Calculated properties

Task: estimate the r2SCAN+rVV10 result for BaSbO2(OH)3 [P-1].
Answer: elastic shear modulus 26 GPa and elastic modulus 67 GPa

Task: estimate the r2SCAN result for Lu2Co9Ge8 [P6/mmm].
Answer: density 9.62 g/cm^3, energy relative to competing phases 30 meV atom⁻¹, cohesive energy 4.60 eV per atom and total DOS at the Fermi energy 0.28 per eV per atom

Q: What does HSE06 give for paraelectric tin thiohypodiphosphate?
A: The theoretical direct gap E_g^dir is 2.39 eV and the theoretical fundamental gap including spin–orbit effects is 2.19 eV.

Q: What does r2SCAN+U give for BaCrF6 [C2/m] (remark: the magnetic order is undecided)?
A: The site magnetic moment (max.) is 1.62 μB, the saturation magnetic polarisation J_s is 0.21 T and the energy of the lowest non-ferromagnetic order relative to the ferromagnetic state is 0.0 meV per magnetic atom.

Task: estimate the DD-RSH-CAM with spin-orbit coupling result for cesium strontium iodide [Cmcm].
Answer: theoretical difference between the lowest direct and fundamental band gaps (E_dir − E_g) in DD-RSH-CAM 0.21 eV

Task: estimate the PBE0 result for dolomite calcium magnesium carbonate [R-3].
Answer: theoretical E_gap 8.01 eV

Task: estimate the r2SCAN+D4 result for Y4CI5 [C2/m].
Answer: net spin moment 0.00 Bohr magnetons per atom

Q: What does r2SCAN give for Sc6TeO12 [R-3]?
A: The volume per atom is 11.4 Å^3/atom.

Q: What does HSE06 give for potassium oxide [Fd-3m]?
A: The volume per atom is 64.8 Å^3/atom.
In experiments on K2O (Fm-3m), the volume is 22.22 Å³/atom (diffraction).

Task: estimate the DD-r2SCANH with spin-orbit coupling result for Ba2(SeO3)(SeO4) [P2_1/m].
Answer: theoretical E_gap 7.44 eV

Q: What does r2SCAN give for Mg3Ti4V2N9 [I4_1/a] (without spin polarization)?
A: The volume per atom is 9.3 Å^3/atom.

Q: What does r2SCAN give for shandite-type Ni3In2Se2?
A: The density is 7.80 g/cm^3, the energy relative to competing phases is 27 meV atom⁻¹, the cohesive energy is 3.76 eV per atom and the total DOS at the Fermi energy is 0.53 per eV per atom.

Q: What does r2SCAN+rVV10 give for CsSb4O6Cl [P6/mmm]?
A: The theoretical direct gap E_g^dir is 3.37 eV.

Task: estimate the r2SCAN+U result for ZnVBrCl3 [Pmc2_1].
Answer: net spin moment 0.00 Bohr magnetons per atom

Task: estimate the r2SCAN+U result for Li3NiMn2O6 [C2].
Answer: net spin moment 0.00 Bohr magnetons per atom

Q: What does r2SCAN give for Mn2Rh4AlGe [P4/nmm]?
A: The site magnetic moment (max.) is 3.84 μB, the saturation magnetic polarisation J_s is 0.98 T, the absolute spin polarisation at the Fermi level is 54 % and the energy of the lowest non-ferromagnetic order relative to the ferromagnetic state is 89 meV per magnetic atom.

Task: estimate the r2SCAN result for Lu2CuRuO6 [P2_1/c].
Answer: theoretical direct gap E_g^dir 0.57 eV

Q: What does r2SCAN+U+rVV10 give for vanadium ferrite [Imma]?
A: The formation enthalpy is -1.95 eV per atom.

Q: What does r2SCAN give for GdTi2B6 [P6/mmm]?
A: The elastic shear modulus is 226 GPa and the elastic modulus is 504 GPa.

Q: What does HSE06 give for CdHfF6 [Fm-3m]?
A: The net spin moment is 0.00 Bohr magnetons per atom.

Q: What does r2SCAN give for RhVO4 [P21]?
A: The net spin moment is 0.00 Bohr magnetons per atom.

Task: estimate the PBE result for BaCuBi [P6_3/mmc].
Answer: net spin moment 0.00 Bohr magnetons per atom

Q: What does r2SCAN give for Mg2Ni5In3 [R-3m]?
A: The formation enthalpy is -0.18 eV per atom.

Q: What does r2SCAN give for monoclinic gallium(III) sulfide?
A: The density is 3.56 g/cm^3, the energy relative to competing phases is -32 meV atom⁻¹ and the cohesive energy is 3.72 eV per atom.
As measured, it has a density of 3.7 g/cm³ (monoclinic, 298 K) and a cohesive energy of 3.92 eV per atom (heats of formation).

Q: What does r2SCAN+D4 give for Li2PtS2 [C2/m]?
A: The density is 5.54 g/cm^3 and the energy relative to competing phases is 70 meV atom⁻¹.

Q: What does r2SCAN give for PaTc3C [Pm-3m] (species: Cu Si)?
A: The negative of the reaction energy with solid Cu is 0 eV per Cu atom, the first-step mass gain due to Cu uptake is 0.0 %, the −ΔE_rxn with Si(s) is 1.20 eV per Si atom and the first-step mass gain due to Si uptake is 6.0 %.

Q: What does r2SCAN give for Y2Th5O13 [P1]?
A: The formation enthalpy is -4.06 eV per atom.

Q: What does PBE give for bismuth vanadate [Ama2]?
A: The net spin moment is 0.00 Bohr magnetons per atom.

Q: What does r2SCAN give for Li2SiS3 [P4_2/mnm]?
A: The theoretical E_gap is 3.58 eV.

Task: estimate the r2SCAN result for ZnTiB2O6 [C2/c].
Answer: net spin moment 0.00 Bohr magnetons per atom

Q: What does HSE06+D3 give for HgTl2O [R-3m]?
A: The net spin moment is 0.00 Bohr magnetons per atom.

Task: estimate the r2SCAN result for LiCeOs2B8 [Amm2].
Answer: volume per atom 10.0 Å^3/atom